Fe4O5 (Cmcm); r2SCAN+U; largest atomic moment: 3.96 μB; magnetisation: 0.00 T; lead of parallel spins over the best other order: -86 meV per magnetic atom
Sr3SiO (Pnma); DFT-r2SCAN; energy of formation: -1.49 eV/atom
alpha-Zn$_2$V$_2$O$_7$ (C2/c, #15); DFT-HSE06; calculated least direct gap: 4.10 eV
Cu2GaAlTe2S2 (C2); DFT-r2SCAN; lattice thermal conductivity along a at 300 K by the Boltzmann equation in r2SCAN: 5.05 W/(m K); lattice thermal conductivity along b at 300 K by the Boltzmann equation in r2SCAN: 5.01 W/(m K); lattice thermal conductivity along c at 300 K by the Boltzmann equation in r2SCAN: 5.33 W/(m K); free path beyond which half of the heat is carried at 300 K by the Boltzmann equation in r2SCAN: 120.9 nm; mean lattice thermal conductivity with one isotope of each element at 300 K by the Boltzmann equation in r2SCAN: 5.16 W/(m K); share of the heat-carrying phonons' scattering that is by four-phonon collisions at 300 K by the Boltzmann equation in r2SCAN: 13.8 %
Ti3GeO8 (P2/m); DFT-HSE06; calculated least direct gap: 3.26 eV; calculated band gap with spin-orbit coupling: 3.26 eV; density: 4.74 g/cm³; energy above competing phases: 28 meV/atom
InAl$_2$P$_3$ (Cc, #9); DFT-r2SCAN; net moment: 0.00 μB/atom
NaCl-type HoN; DFT-HSE06 (remark: 4f levels left out); calculated least direct gap: 1.35 eV; vs experiment: HoN (Fm-3m): smallest direct gap 1.48 eV (film, optical spectroscopy)
AgCuCdSiTe$_4$ (I$\bar{4}$, #82); DFT-HSE06; calculated band gap: 1.12 eV
MnPt2 (I41/amd); DFT-r2SCAN; energy of formation: -0.60 eV/atom
MgNiIr (P4$_3$22, #95); DFT-r2SCAN; shear modulus: 80 GPa; Young's modulus: 208 GPa
Ba$_2$H$_2$O (Ibam, #72); HSEsol; net moment: 0.00 μB/atom
Bi$_2$Sn$_2$S$_5$ (P$\bar{3}$m1, #164); rev-vdW-DF2; volume: 25.5 Å³/atom
MgTiNi (P4/nmm); DFT-r2SCAN; net moment: 0.00 μB/atom
Cd$_2$ZnS$_3$ (Imm2, #44); Boltzmann equation in the hybrid HSE06; share of the lattice thermal conductivity that is tunnelling between modes at 300 K by the Boltzmann equation in HSE06: 0.72 %; ratio of the best direction's lattice thermal conductivity to the worst's at 300 K by the Boltzmann equation in HSE06: 1.13; lattice thermal conductivity in its worst direction at 300 K by the Boltzmann equation in HSE06: 11.38 W/(m K); mean width of the phonons, as a share of their frequency, at 300 K by the Boltzmann equation in HSE06: 1.03 %; mean lattice thermal conductivity in HSE06 at 300 K: 12.16 W/(m K)
erbium ruthenium iridium boride (ErRu2IrB2) (Cmmm); DFT-r2SCAN; energy of formation: -0.64 eV/atom
SrCaSn (Pnma); DFT-r2SCAN; density: 3.90 g/cm³; energy above competing phases: -36 meV/atom; cohesive energy: 3.19 eV/atom